First-principles data

Q: What does GW (G₀W₀@PBE) give for InGaN2 (P-4m2) (-2% biaxial strain in the (001) plane)?
A: The calculated energy gap is 0.7 eV.
Experimentally, In0.5Ga0.5N (alloy, wurtzite, P63mc) has a band gap of 1.75 eV (film, 295 K, optical absorption).

Q: What does DFT-LDA give for rhombohedral ordered Al1.5Ga0.5S3 (R3, #146)?
A: The volume is 17 Å³ per atom.

Task: estimate the SevenNet-l3i5+D3(BJ) (machine-learned potential) result for orthorhombic ordered BaZr0.5Ti0.5O3 (Amm2, #38).
Answer: volume 14 Å³ per atom

Task: estimate the DFT (PBEsol) result for trigonal BiCuCoSn (P3m1, #156) (remark: doubtful).
Answer: mean NN distance 2.554 Å

Q: What does PBE+D3(BJ) give for VSn2Se6 (P-3m1) (+1.12% shear strain between [1-100] and [0001])?
A: The electronic DOS in a window of about ±0.2 eV centered on the Fermi energy is 0.365 states/eV per atom, the spin polarization near the Fermi level is 69.04 %, the maximum local spin moment is 1.450 μB, the strain-induced change in total energy is 0.109 meV/atom and the shearing stress is 0.132 GPa.

Q: What does DFT-LDA give for Mg4CdCuO6 (P2/m)?
A: The volume is 10 Å³ per atom.

Q: What does DFT (PBE) give for anatase (TiO2) (shear strain of +1.5% between the [100] and [001] directions)?
A: The calculated energy gap is 2.1 eV.
In experiments on unstrained TiO2 (anatase, I41/amd), the band gap is 3.2 eV (bulk).

Task: estimate the rev-vdW-DF2 result for monoclinic ordered MgSn0.5Ge0.5O2 (Cm, #8) (uniaxially strained by -1% along [100]).
Answer: maximum first-shell bond length around germanium 2.268 Å and mean transverse strain ε_trans 0.316 %

Q: What does MACE-MPA-0 (machine-learned potential) give for TiNbSi4 (Amm2)?
A: The E_form is -0.5 eV/atom.

Task: estimate the MS2 result for a sheet of Re2Se3S (remark: doubtful: it includes the strain energy of another functional's geometry).
Answer: E_form -0.2 eV/atom

Q: What does MACE-MPA-0 (machine-learned potential) give for hexagonal ReFeAs (P-62m, #189) (P = 7.5 GPa)?
A: The volume is 13 Å³ per atom.

Q: What does GW (G₀W₀@PBE) give for monoclinic Li4InVO6 (Cm, #8) (biaxial ε_∥ = +1%, (001) plane)?
A: The calculated E_g (direct) is 5.197 eV.

Q: What does DFT (PBEsol) give for a sheet of InSbTe3 (-1% uniaxial strain along the shortest lattice vector) (remark: doubtful: the cells may differ in a second way, such as a distortion that only some of them made, so their differences needn't come from the stated change)?
A: The conduction band minimum below the vacuum level is 4.5 eV.

Task: estimate the DFT (PBEsol) result for cubic MgIn3 (Pm-3m, #221).
Answer: E_form -0.1 eV/atom

Q: What does DFT (PBE) give for a sheet of GeSSe?
A: The conduction band minimum below the vacuum level is 5.9 eV.

Task: estimate the revPBE+D3(BJ) result for trigonal CaZn5O6 (P3m1, #156).
Answer: calculated E_g (direct) 0.948 eV

Task: estimate the r2SCAN+rVV10 result for trigonal TiMoSSe3 (P3m1, #156) (using the WMoSSe3 cell parameters).
Answer: electronic DOS in a window of about ±0.2 eV centered on the Fermi energy 0.153 states/eV per atom

Task: estimate the DFT (PBE) result for hexagonal NaNbSe2 (P63/mmc, #194) (biaxial ε_∥ = +2.4%, (0001) plane).
Answer: electron band mass 0.60 m0

Q: What does PBE0@PBE give for rhombohedral TeO3 (R-3c, #167)?
A: The calculated energy gap is 3.1 eV.
In the lab, TeO3 (R-3c) shows a band gap of 3.25 eV (VF3-type rhombohedral (phase I, beta-TeO3), powder).

Task: estimate the PW91 result for rhombohedral AgAuReCl6 (R3, #146) (remark: doubtful).
Answer: electron band mass 1.06 m0

Q: What does EAM (force field) give for tetragonal FeNi (P4/mmm, #123) (using the FePd cell parameters)?
A: The lowest optical phonon frequency at Γ (imaginary shown as negative) is 127.7 cm^-1.

Q: What does r2SCAN meta-GGA give for orthorhombic ordered Co2Hf0.5Zr0.5Si2 (Cmmm, #65) (remark: doubtful: it includes the strain energy of another functional's geometry)?
A: The E_form is -0.7 eV/atom.

Q: What does DFT-LDA give for a sheet of Bi2AsSb3Se4Te5 (-2.4% uniaxial strain along a shortest lattice vector)?
A: The a is 3.992 Å, the b lattice parameter is 21.45 Å, the mean NN distance is 2.865 Å, the out-of-plane distance between the outermost atoms is 7.152 Å, the distance from selenium to the closest atom in its first coordination shell is 2.770 Å and the maximum first-shell bond length around selenium is 3.059 Å.

Q: What does DFT-LDA give for tetragonal SrHfO3 (I4/mcm, #140)?
A: The calculated E_g (direct) is 4.023 eV.
In the lab, SrHfO3 (Pnma) shows a band gap of 6.1 eV (film, spectroscopic ellipsometry).

Q: What does DFT (PBEsol) give for Hf2CN (R-3m)?
A: The electronic DOS in a window of about ±0.2 eV centered on the Fermi energy is 0.227 states/eV per atom and the mean carrier speed at the Fermi energy is 8.856 10⁵ m/s.

Task: estimate the DFT-LDA result for monoclinic NiCu4 (C2/m, #12) (biaxial ε_∥ = +1%, (100) plane).
Answer: maximum first-shell bond length around nickel 2.505 Å and (100) out-of-plane strain -0.976 %

Q: What does DFT (PBEsol) give for Ni3Sn2 (Pnma) (+1% biaxial strain in the (001) plane)?
A: The a is 7.131 Å, the b lattice parameter is 5.199 Å, the c-axis lattice parameter is 8.000 Å, the crystallographic density D_x is 9.262 g cm⁻³, the mean NN distance is 2.519 Å and the distance from nickel to the closest atom in its first coordination shell is 2.483 Å.
Experimentally, Ni3Sn2 (Pnma) has a = 7.121, b = 5.193, c = 8.145 Å (powder XRD, on the paper's own axes).

Task: estimate the GFN1-xTB (tight binding) result for hexagonal WS2 (P63/mmc, #194) (uniaxially strained by -1.2% along [11-20]).
Answer: hole conductivity effective mass (directional harmonic mean) 0.657 m0, strain-induced change in total energy 1.567 meV/atom and uniaxial stress (tension positive) -2.481 GPa
As measured, WS2 (single layer, P63/mmc) has a hole mass of 0.4 m_e (monolayer, film, 110 K, ARPES).

Q: What does DFT (PBEsol) give for tetragonal Fe2CoNi (P4/mmm, #123) (uniaxially strained by +0.5% along [001])?
A: The volume is 11 Å³ per atom.

Task: estimate the WC result for orthorhombic ordered Hf0.25Zr0.25Ti0.5O2 (Cmm2, #35) (remark: doubtful: it includes the strain energy of another functional's geometry).
Answer: E_form -3.3 eV/atom

Task: estimate the DFT-LDA result for KCaHfNbO6 (F-43m).
Answer: electron band mass 0.46 m0

Task: estimate the rVV10 result for trigonal ZrSn3Se8 (P-3m1, #164) (biaxial ε_∥ = +0.75%, (0001) plane).
Answer: strain-induced change in total energy 0.967 meV/atom and average in-plane stress (tensile positive) 0.764 GPa